Simulation summary

GaCu2La in P6_3/mmc, #194 | DFT-PBEsol | volume: 18.9 Å³ per atom
BiAu6Sc in P4/mmm, #123 | BEEF-vdW | volume: 20.7 Å³ per atom
In2Ni3 in P-3m1, #164 | MACE-MPA-0 (machine-learned potential) | volume: 16.0 Å³ per atom
Al2Cu3AgIr2 in R3m, #160, +1% biaxial strain parallel to (0001) | PET-MAD-S 1.6 (machine-learned potential) | volume: 13.5 Å³ per atom
Zr3W2 in I4/mmm, -1.6% uniaxial strain along [001] | OFR2 | volume: 19.3 Å³ per atom
NaK2GeOF5 in I4mm, #107, +0.75% biaxial strain parallel to (110) | MACE-MPA-0+D3(BJ) (machine-learned potential) | volume: 14.5 Å³ per atom
GaMg in C2/m, #12, uniaxially strained by -0.8% along [001] | vdW-DF-cx | volume: 19.6 Å³ per atom [lab value: unstrained GaMg (I41/a): volume 19.16 Å³/atom (diffraction)]
HfPbLaAs3 in P2_1/m, #11 | DFT-PBEsol | volume: 23.8 Å³ per atom
Hf2FeSi2 in P4/mbm, #127 | PET-OMat-S (machine-learned potential) | volume: 15.7 Å³ per atom
Be4Hg2SeTe5 in P3m1, #156 | DFT-HSE06 | volume: 25.4 Å³ per atom
SnLi2STe2 in P3m1, #156 | DFT (LDA) | volume: 22.3 Å³ per atom
SnCdTe2 in R3m | PET-OMat-S (machine-learned potential) | volume: 41.3 Å³ per atom